First-principles data

SeO (selenium monoxide) (space group P3_121) by r²SCAN+rVV10 => calculated least direct gap 1.83 eV
MgBe8P6 (space group R-3m) by HSE06 => calculated band gap 0.00 eV
Li2AgBi (space group Pnma), start: HSE06 by G0W0 from HSE06 with spin-orbit coupling => margin of the class by G0W0 0.00 eV, inversion energy by G0W0 (negative if inverted) 0.00 eV, lasting inversion energy by G0W0 0.00 eV
Lu2ZrO5 (space group P-1), no spin by r2SCAN => density 8.25 g/cm³, cohesive energy 7.36 eV/atom
Fe2GaGe (space group P4/mmm) by r2SCAN => magnetic moment 0.00 μB/atom
BaBi2O6 (space group Pmma) by r²SCANh => calculated least direct gap 0.30 eV, density 7.53 g/cm³, energy above competing phases 147 meV/atom [experimental value: BaBi2O6 (PbSb2O6 type, P-31m): band gap = 1.93 eV]
HfFe3 (space group R-3m) by r²SCAN with spin-orbit coupling in second variation => orbital moment of the most magnetic atom in r2SCAN 0.035 μB
ZnAl2SiO6 (space group P2_1/c) by r2SCAN => density 4.23 g/cm³, energy above competing phases 96 meV/atom, cohesive energy 5.87 eV/atom
FeTe (iron telluride) (space group P6_3/mmc) by r²SCAN+rVV10 => volume 20.5 Å³/atom [experimental value: volume = 17.67 Å³/atom (diffraction)]
NH4Cu2F5·NH3 (space group Cc) by r²SCAN+rVV10 => formation energy -1.14 eV/atom
SrCd2O3 (space group Immm) by r2SCAN => volume 14.3 Å³/atom
GaV3Mo16S32 (space group P-43m) by r2SCAN => bulk modulus 97 GPa
Co5Al (space group Cmmm) by r2SCAN => density 7.88 g/cm³, energy above competing phases 28 meV/atom, cohesive energy 4.69 eV/atom, states at Fermi level 0.77 per eV per atom
Li3VO4 (space group Pmn21) by DD-r²SCANH => calculated band gap 7.50 eV [experimental value: optical gap = 3.87 eV (single crystal, UV-visible transmission edge)]
V3Mn2C2 (space group I4/mmm), double counting: fixed, bands: pbesol, kelvin: 600 by PBEsol+DMFT at 600 K with a fixed double counting, paramagnetic => paramagnet's gap by DMFT 0.0 eV, mass enhancement by DMFT 1.80, electronic heat capacity coefficient γ by DMFT, per formula unit 37.9 mJ/(mol K²), paramagnet's largest lasting local moment along one axis by DMFT 0.90 μB, largest instantaneous local moment along one axis by DMFT 2.20 μB
NbFe2 (space group I4/mmm) by r²SCAN+rVV10 => density 8.30 g/cm³, energy above competing phases 56 meV/atom, cohesive energy 5.51 eV/atom, states at Fermi level 0.53 per eV per atom
ZrNbMoN5 (space group P2_1) by r2SCAN => density 5.46 g/cm³, energy above competing phases 59 meV/atom, cohesive energy 6.20 eV/atom
BaTi3Ga5 (space group P4/mmm) by r2SCAN (remark: the magnetic order is undecided) => largest atomic moment 1.04 μB, magnetisation 0.10 T, size of the spin polarisation at Fermi level 7 %, lead of parallel spins over the best other order 0.0 meV per magnetic atom
V2Al5C5 (space group P6_3/mmc), (0001) facet by r2SCAN => surface energy 1.20 J/m2
TiMoGe2 (space group Pbam), no spin by r2SCAN => formation energy -0.34 eV/atom
Ni2RhIn3 (space group Cmmm) by r2SCAN => formation energy -0.29 eV/atom
LiCoBr2F (space group P-1) by r²SCAN+U => calculated band gap 3.10 eV
B6As (space group R-3m) by diffusion Monte Carlo on cohesion (with LDA's fixed nodes) => cohesive energy by diffusion Monte Carlo 5.82 eV per atom
ordered In0.5Al1.5O3 (space group P2_1/c) by r2SCAN => volume 10.8 Å³/atom